Within vdW-DF-C09, hexagonal ordered Ga₀.₅Al₀.₅Te (P6̄m2) is found to have a V/N of 30 A^3/atom.
tetragonal Y₆Ru₄ZnCd (P4/mmm) (-0.75% uniaxial strain parallel to [001]) was studied in r2SCAN meta-GGA, where its DOS within ~0.4 eV of EF equals 0.601 states/eV per atom and its uniaxial stress (tension positive) equals -0.521 GPa.
Within r2SCAN meta-GGA, monoclinic YCoNi₃Sn₆ (Cm) is found to have a min. Y–1NN distance of 3.117 Å and a largest Y–ligand distance in the first coordination shell of 3.685 Å.
monoclinic C₆F₄Cl₂ (P2₁/c) was studied in HSE06+D3(BJ), where its computed direct gap Eg,dir equals 5.016 eV.
tetragonal NaCaIrH₆ (P4/nmm) (+1.6% equibiaxial strain in (001), other strain components zero) was studied in HSE06 hybrid DFT, where its average nearest-neighbor distance equals 1.872 Å, its min. Ca–1NN distance equals 2.533 Å and its largest Ca–ligand distance in the first coordination shell equals 2.613 Å.
L10 TiRh was studied in HSE06 hybrid DFT, where its V/N equals 15 A^3/atom. As measured, TiRh (P4/mmm) has a volume of 14.95 Å³/atom (diffraction).
orthorhombic ordered VS₀.₅Se₁.₅ (Pmm2) was studied in r²SCAN+D3(BJ) (remark: doubtful: so small a gap may close between the k-points), where its computed energy gap equals 0.0 eV.
trigonal Cu₅Pt₇ (P3m1) was studied in r2SCAN meta-GGA, where its V/N equals 14 A^3/atom.